compound, space group, case, theory, remark, result, measured
Fe3Ir2, C2/m, (110)-oriented surface, r2SCAN, -, surface formation energy 2.57 J m⁻², -
Hf8N7H, Fm-3m, -, r2SCAN, -, heat of formation -1.68 eV atom⁻¹, -
α-SrGeO3, -, interstitial F (F_i), "r2SCAN, against HSE06's band edges", -, "donor transition level below the conduction band minimum 3.75 eV; energy of the defect's acceptor level (E_VBM = 0) 1.53 eV; min(ET − EV, EC − ET) for the deepest defect level 1.53 eV", -
AlTaO4, I41md, neutral O vacancy, r2SCAN, -, change in net spin moment caused by a single vacancy 0.00 Bohr magnetons, -
Bi7Ga16WS32, I4, -, r2SCAN, -, D_calc 4.57 g cm⁻³; energy above the lowest-energy combination of other phases 54 meV atom⁻¹; cohesive energy (E_coh) 3.60 eV atom⁻¹, -
C2N2, Pbca, -, r2SCAN, -, high-frequency relative permittivity used in polaron modelling 2.19; static relative permittivity εs entering the polaron model 2.7; average LO phonon energy 31 meV, -
Fe2Ge3O8, P4332, -, HSE06, -, computed direct gap Eg^dir 2.52 eV; D_calc 5.32 g cm⁻³; energy above the lowest-energy combination of other phases 21 meV atom⁻¹, -
Gd2Mo3O12, C2/c, -, r2SCAN, -, heat of formation -2.70 eV atom⁻¹, -
HfCuGe, Pnma, -, r2SCAN, -, elongation of the Wulff shape 1.02; ECS flatness 1.03; dominant facet family's share of the equilibrium crystal shape (ECS) area 30 %; Wulff-averaged surface energy 1.70 J m⁻²; ΔEf (5 nm particle) -0.323 eV atom⁻¹; Wulff crystal sphericity 0.95, -
double perovskite Ca2CrWO6, -, (010)-oriented surface, r2SCAN+U, -, adsorption energy for H2O bound to a cationic metal or metalloid centre -1.38 eV; adsorption energy for CO bound to a cationic metal or metalloid centre -1.08 eV; E_ads(CO) − E_ads(H2O) on a metal or metalloid ion 0.29 eV, -
Ti4ZnBi2, I4/mcm, -, r2SCAN+rVV10, -, maximum on-site magnetic moment 0.90 Bohr magnetons; net magnetization 0.40 T; modulus of the electron spin polarization P(EF) 29 %; E(lowest non-FM order) − E(FM) 13 meV per magnetic atom, -
YIrSi, P213, (201)-oriented surface, r2SCAN, -, surface formation energy 1.68 J m⁻², -
MnPd5Si, P4/mmm, -, r2SCAN+rVV10, -, modulus of rigidity (G) 66 GPa; Young modulus 176 GPa, -
Cu3TaTe2S2, Cmm2, (001)-oriented surface, r2SCAN, -, surface formation energy 0.46 J m⁻², -
CuC2N3, Cmcm, (110) surface, r2SCAN+rVV10, -, VBM depth below vacuum 5.73 eV, -
Ba3Ag4Sn4, Immm, -, r2SCAN, -, heat of formation -0.50 eV atom⁻¹, -
half-Heusler LuNiSb, -, -, r2SCAN, -, cell volume per atom 20.1 Å³ per atom, volume = 20.04 Å³/atom (diffraction)
Mg6Cu2In, Immm, (011)-oriented surface, r2SCAN, -, surface formation energy 0.85 J m⁻², -
Sr6YGa(BO3)6, R-3, "ion: H, by: interstitial, directions: 3", "a search for hops corrected in HSE06 (with a learned potential, which alone relaxed some or all structures)", -, energy barrier for interstitial hydrogen migration in three dimensions with the HSE06 hybrid functional 0.481 eV, -
MoPt2, Immm, (001)-oriented surface, RPBE, -, surface formation energy 2.03 J m⁻², -
Ge4SiSe6, Cc, (111)-oriented surface, r2SCAN+rVV10, -, surface formation energy 0.31 J m⁻², -
Sr6ZrO8, Fm-3m, (100)-oriented surface, "HSE06, as a correction to r2SCAN+rVV10", from the mean of two faces 0.4 eV apart, "IP_HSE06 5.07 eV; EA (HSE06, most stable surface) -0.30 eV", -
ZnBe3Se4, P-43m, -, r2SCAN+rVV10, -, D_calc 4.60 g cm⁻³; energy above the lowest-energy combination of other phases 23 meV atom⁻¹; cohesive energy (E_coh) 3.90 eV atom⁻¹, -
La6WO12, R-3, -, r2SCAN+rVV10, -, D_calc 6.66 g cm⁻³; energy above the lowest-energy combination of other phases -8 meV atom⁻¹; cohesive energy (E_coh) 7.12 eV atom⁻¹, -
La3RuTl, Pnma, -, r2SCAN, -, bulk modulus B 51 GPa, -
triclinic Ag2Mo2O7, -, -, r2SCAN, -, OH* binding free energy ΔG_OH 2.27 eV; oxygen evolution overpotential η 1.04 V; reaction free energy of the OH* → O* step 2.16 eV; unsigned offset of the step free energy ΔG(OH → O) from 1.6 eV 0.56 eV, -
C11b NbSi2, -, (001)-oriented surface, r2SCAN, -, electron work function 4.20 eV, NbSi2 (P6222): work function = 4.2 eV
Mo8Ru56O, P3m1, spin-paired calculation, r2SCAN, -, heat of formation -0.02 eV atom⁻¹, -
Cd5OS4, I-4, -, HSE06, -, computed direct gap Eg^dir 1.72 eV; computed Eg (with SOC) 1.70 eV; D_calc 5.04 g cm⁻³; energy above the lowest-energy combination of other phases 30 meV atom⁻¹, -
KIn2Sb2, P63/mmc, -, r2SCAN+rVV10, with most of the surface rearranged, Wulff-averaged surface energy 0.38 J m⁻²; dominant facet family's share of the equilibrium crystal shape (ECS) area 51 %; ECS flatness 1; elongation of the Wulff shape 1.29; Wulff crystal sphericity 0.96; ΔEf (5 nm particle) -0.213 eV atom⁻¹, -
Mn2AlCr3S8, R-3m, -, r2SCAN, -, cell volume per atom 18.5 Å³ per atom, -
rhombohedral BiAlO3, R3c, -, G₀W₀@r2SCAN (with r2SCAN's spin-orbit coupling added), -, minimum vertical band gap from one-shot GW with spin-orbit coupling 3.98 eV; smallest vertical gap minus band gap by single-shot GW including spin-orbit effects 0.06 eV, -